Simulation summary

| Crystal | Space group | System | Theory | Result | lab value |
|---|---|---|---|---|---|
| PdO2 | P42/mnm | 2 GPa | GGA-PBE | lattice parameter a 4.569 Å; lattice constant c 3.199 Å; density 6.885 g/cc; average nearest-neighbor distance 1.993 Å; minimum first-shell distance around O 1.993 Å; longest O bond length in the first coordination shell 2.022 Å | PdO2 (P42/mnm) at ambient pressure: a = 4.483, c = 3.101 Å (powder); PdO2 (rutile, P42/mnm) at ambient pressure: density = 7.44 g/cm³ (powder, pycnometric) |
| CaKCO3F | P-6m2 | +2% biaxial strain in (0001), no Poisson relaxation | HSE06@PBE | calculated band-gap energy 6.08 eV | - |
| Se5Te | C2 | +3% isotropic strain within the (010) plane | DFT-LDA | average volume per atom 25.5 Å3/atom | - |
| Mg6SSe5 | R3 | - | PBE0 | calculated minimum direct energy gap 4.435 eV | - |